DFT results

Zr2Pt2GeSi (space group R3m) was studied in WC, where its calculated minimum direct energy gap equals 1.600 eV.
Within LDA, MoNi3 (space group Pmmm, #47) (remark: doubtful: it includes the strain energy of another functional's geometry) is found to have a formation enthalpy of -0.04 eV/atom.
delafossite AgInO2 (space group R-3m) (+1% uniaxial strain along [11-20]) was studied in r²SCAN, where its lowest ω_opt(Γ) (< 0 if imaginary) equals 81.93 cm⁻¹.
monoclinic CaC2-III was studied in LDA, where its average volume per atom equals 15.0 A^3/atom. When CaC2 (P-1) is measured, the volume is 16.32 Å³/atom (diffraction).